DFT results

Q: What does MACE-MPA-0 (machine-learned potential) give for SrNi2Si2N (I4/mmm) (+3% uniaxial strain along [100]) (remark: without LO-TO splitting)?
A: The top zone-centre optical mode is 715 cm^-1.

Q: What does LDA give for rocksalt ZrC (Fm-3m) (remark: without LO-TO splitting)?
A: The top zone-centre optical mode is 452 cm^-1.
When ZrC (Fm-3m) is measured, the zone-centre TO phonon is 13 THz (zone-centre optical mode, TO and LO not distinguished).

Q: What does HSE06 give for Y3AsTe2 (P-3m1) ((0001) biaxial strain, ε = +0.75%) (remark: without LO-TO splitting)?
A: The top zone-centre optical mode is 208 cm^-1.

Q: What does PBEsol give for CsNaMg2Bi2 (P4mm) (remark: without LO-TO splitting)?
A: The top zone-centre optical mode is 249 cm^-1.

Task: estimate the PBEsol result for MgZrZn (P4/nmm) (remark: without LO-TO splitting).
Answer: top zone-centre optical mode 237 cm^-1

Task: estimate the PET-MAD-S 1.6 (machine-learned potential) result for NiGe (Pmmn) (at the lattice parameters of NiSi) (remark: without LO-TO splitting).
Answer: top zone-centre optical mode 342 cm^-1

Q: What does r2SCAN+D3(BJ) give for NbSn2PtSe8 (P2/m) (at the lattice parameters of NbSn2PtS8) (remark: without LO-TO splitting)?
A: The top zone-centre optical mode is 254 cm^-1.

Q: What does r2SCAN give for La4S2TeSeH4 (C2/m) (remark: without LO-TO splitting)?
A: The top zone-centre optical mode is 1061 cm^-1.

Task: estimate the PBEsol result for MgZn2O3 (P3m1) (+4.5% biaxial strain in the (0001) plane, other dimensions held) (remark: without LO-TO splitting).
Answer: top zone-centre optical mode 532 cm^-1

Q: What does PBEsol give for Cs2OsO2F4 (C2/m) (remark: without LO-TO splitting)?
A: The top zone-centre optical mode is 927 cm^-1.

Q: What does r2SCAN give for MnRu2Bi (Fm-3m) (on the lattice of MnRu2Sb) (remark: without LO-TO splitting)?
A: The top zone-centre optical mode is 238 cm^-1.

Q: What does PBEsol give for CsTl2TaO4 (Cm) (remark: without LO-TO splitting)?
A: The top zone-centre optical mode is 843 cm^-1.

Task: estimate the PBEsol result for Ra2ZrSnO6 (Fm-3m) ((001) biaxial strain, ε = +1%) (remark: without LO-TO splitting).
Answer: top zone-centre optical mode 717 cm^-1

Q: What does PBEsol give for Mg4Sn3GeP8 (P1) (remark: without LO-TO splitting)?
A: The top zone-centre optical mode is 367 cm^-1.

Task: estimate the SOGGA result for stannite Cu2CdSnSe4 (I-42m) (remark: without LO-TO splitting).
Answer: top zone-centre optical mode 228 cm^-1

Q: What does LC-ωPBE give for Na2ThAs2 (P-3m1) (remark: without LO-TO splitting)?
A: The top zone-centre optical mode is 206 cm^-1.

Q: What does r2SCAN give for rocksalt GaN ((110) biaxial strain, ε = +1.5%) (remark: without LO-TO splitting)?
A: The top zone-centre optical mode is 240 cm^-1.
Experimentally, unstrained GaN (F-43m) has a highest zone-centre phonon of 552 cm⁻¹.

Q: What does MACE-MPA-0 (machine-learned potential) give for Sr2CrNbO6 (C2/m) (remark: not the ground state; without LO-TO splitting)?
A: The top zone-centre optical mode is 789 cm^-1.

Task: estimate the r2SCAN result for Ra2TlTaO6 (Fm-3m) (remark: without LO-TO splitting).
Answer: top zone-centre optical mode 772 cm^-1

Q: What does PBEsol give for alpha-Zn2V2O7 ((001) biaxial strain, ε = +2%) (remark: without LO-TO splitting)?
A: The top zone-centre optical mode is 955 cm^-1.

Task: estimate the PBEsol result for Mg4RhCu (P4/mmm) (remark: without LO-TO splitting).
Answer: top zone-centre optical mode 332 cm^-1

Q: What does HSE06 give for Nb3CrMo4 (P4/mmm) (remark: without LO-TO splitting)?
A: The top zone-centre optical mode is 330 cm^-1.

Task: estimate the r2SCAN result for SrPb3S4 (R-3m) (+1% uniaxial strain along [1-100]) (remark: without LO-TO splitting).
Answer: top zone-centre optical mode 248 cm^-1

Q: What does r2SCAN give for In2GaBi3 (Cm) (remark: without LO-TO splitting)?
A: The top zone-centre optical mode is 116 cm^-1.